| formula | symmetry | system | functional | remark | result | observed |
|---|---|---|---|---|---|---|
| Cr | - | (111) film, about 7 Å thick, with Mn for the outermost Cr | r2SCAN meta-GGA | doubtful | WF 4.00 eV | - |
| CoNi3(0001) slab | P63/mmc, No. 194 | film thickness 6.0 Å | DFT (PBEsol) | - | magnetic moment 0.99 μB/atom | - |
| TlBiSeTe(11-20) slab | R3m, No. 160 | film thickness 8.7 Å | DFT (PBE) | - | ionization energy 4.56 eV | - |
| AgIn | P-6m2 | - | DFT (PBE) | - | cell parameter a 3.248 Å; cell length c 4.686 Å; density 8.638 g/cm^3; average nearest-neighbour interatomic distance 3.001 Å; min. internuclear distance 3.001 Å | - |
| zinc-blende CdSe(1 1 0) slab | - | film thickness 10.8 Å | DFT (PBE) | - | electron affinity (EA) 4.49 eV | CdSe (P63mc): electron affinity = 4.95 eV (approximate value) |
| SrLaGaO4 | Imm2 | neutral Ga-on-Sr antisite, under -1.5% of biaxial strain in the (100) plane, 35-atom cell | DFT (PBEsol) | doubtful | largest local spin magnetic moment μ_spin 0.368 Bohr magnetons | - |
| In4AlGaN6 | Cm, No. 8 | - | r2SCAN+rVV10 | - | cell volume per atom 13.8 Å^3/atom | - |
| 6H-SiC | - | P substitutional on Si (P_Si) (site 3 of 3), 4.17% P doping | DFT (PBE) | - | cell parameter a 3.092 Å; cell length c 15.15 Å; average distance from the dopant site to its 4 nearest neighbors 1.844 Å; volume change per atom -0.422 % | - |
| TiNb3 | Fm-3m | - | MACE-MPA-0 (machine-learned potential) | - | bulk modulus K 133 GPa | - |
| B20 NiSi(0 0 1) slab | P213, No. 198 | film thickness 8.9 Å | DFT (PBEsol) | - | WF 4.78 eV | NiSi (Pnma): work function = 4.84 eV |
| YTeF(1 0 0) slab | P4/nmm, No. 129 | film thickness 8.1 Å | DFT-LDA | - | electron affinity (EA) 3.87 eV | - |
| monoclinic HfO2(0 0 1) slab | - | film thickness 10.5 Å | RPBE | - | ionization energy 6.88 eV | - |
| K2Sb2HfS6(10-10) slab | P-3, No. 147 | film thickness 11.7 Å | DFT (PBE) | - | electron affinity (EA) 2.40 eV | - |
| rock-salt YBi | - | - | DFT (PBEsol) | - | D(E) averaged from about 0.2 eV below to about 0.2 eV above EF 0.153 states/eV per atom; average electron speed at the Fermi level 7.022 10⁵ m/s | - |
| GaSb(1 0 0) slab | I-4m2, No. 119 | film thickness 8.3 Å | PET-OMat-S (machine-learned potential) | - | specific surface energy 0.29 J/m^2 | - |
| ordered InSe0.5S0.5 | R3m, No. 160 | - | PET-OMAD-S+D3(BJ) (machine-learned potential) | - | cell volume per atom 25.9 Å^3/atom | - |
| AlBN2(0 1 0) slab | Pmc21, No. 26 | film thickness 5.0 Å | DFT-LDA | doubtful: it includes the strain energy of another functional's geometry | specific surface energy 2.97 J/m^2 | - |
| YTlBr4(0 1 0) slab | Cmmm, No. 65 | film thickness 20.9 Å | HSE06@PBE | - | calculated energy gap 4.06 eV | - |
| LiInSe2 | Pna21, No. 33 | - | DFT (PBE) | - | cell parameter a 7.331 Å; b 8.552 Å; cell length c 6.926 Å; density 4.278 g/cm^3; average nearest-neighbour interatomic distance 2.583 Å; min. internuclear distance 2.565 Å | a = 7.204, b = 8.428, c = 6.805 Å (powder XRD, on the paper's own axes), density = 4.47 g/cm³ (orthorhombic) |
| YSc3InN5 | Imm2 | neutral Sc vacancy (site 2 of 3), 30-atom cell | DFT (PBEsol) | doubtful | total spin magnetic moment of the cell 0.412 Bohr magnetons; largest local spin magnetic moment μ_spin 0.054 Bohr magnetons | - |
| Si2CGe | Pmn21 | - | DFT (PBE) | - | D(E) averaged from about 0.4 eV below to about 0.4 eV above EF 0.099 states/eV per atom | - |
| W2Mo | C2/m | - | DFT (PBEsol) | - | D(E) averaged from about 0.2 eV below to about 0.2 eV above EF 0.513 states/eV per atom | - |
| CaMg9Fe2 | P6/mmm, No. 191 | - | DFT (PBEsol) | - | enthalpy of formation 0.17 eV per atom | - |
| Nb2TaMoS4Se4 | - | isolated sheet | DFT (PBEsol) | - | D(E) averaged from about 0.4 eV below to about 0.4 eV above EF 0.577 states/eV per atom | - |